Computed values

Cr$_5$Te$_8$ (space group No. 164), 1 GPa by DFT (PBE) → magnetization M 1.06 Bohr magnetons per atom; vs expt.: CrTe1.6 (alloy, C2/m) at ambient pressure: saturation moment per atom 0.9231 μB (saturation magnetization)
TiV$_2$NbO$_8$ (space group No. 71), shear strain of +0.75% between the [100] and [001] directions by DFT (PBEsol) → magnetization M 0.25 Bohr magnetons per atom
Li$_3$Co$_2$NiO$_6$ (space group No. 12), under biaxial strain of +1.6% in the (001) plane by HSE06 hybrid DFT → magnetization M 0.08 Bohr magnetons per atom
MnAuNiGe (space group F-43m) by DFT (PBEsol) → magnetization M 1.01 Bohr magnetons per atom
MnWF$_6$ (space group No. 148), under biaxial strain of +0.8% in the (0001) plane by PW91 → magnetization M 0.38 Bohr magnetons per atom
NbVCo (space group Amm2) by DFT (PBE) → magnetization M 0.00 Bohr magnetons per atom
AgNi (space group No. 123), -1.2% uniaxial strain parallel to [001] by LDA (VWN) → magnetization M 0.13 Bohr magnetons per atom
CsAgMnF$_6$ (space group No. 74) by PBE+U → magnetization M 0.42 Bohr magnetons per atom
LuMn$_6$Sn$_6$ (space group No. 191), in the unit cell of LuRe$_6$Sn$_6$ by r2SCAN meta-GGA → magnetization M 1.48 Bohr magnetons per atom
NiRhF$_5$ (space group No. 63) by r2SCAN meta-GGA → magnetization M 0.00 Bohr magnetons per atom
Cs$_6$Mn$_2$O$_5$ (space group No. 136) by r2SCAN meta-GGA → magnetization M 0.00 Bohr magnetons per atom
Mn$_2$V$_2$Ta$_2$O$_9$ (space group No. 165) by PBE+U → magnetization M 0.00 Bohr magnetons per atom
Fe$_3$Co (space group No. 65) by DFT (PBE) → magnetization M 2.12 Bohr magnetons per atom; vs expt.: Fe0.75Co0.25 (alloy, Im-3m): saturation moment per atom 2.45 μB (magnetization)
CrTiNbN3 (space group P-3m1), +2.4% uniaxial strain along [0001] by rSCAN → magnetization M 0.41 Bohr magnetons per atom
Li$_2$TaOsO$_6$ (space group No. 146), under biaxial strain of -2.4% in the (0001) plane by DFT (PBE) → magnetization M 0.28 Bohr magnetons per atom
K$_2$NiO$_2$ (space group No. 139), under biaxial strain of -1% in the (001) plane by DFT (PBEsol) → magnetization M 0.40 Bohr magnetons per atom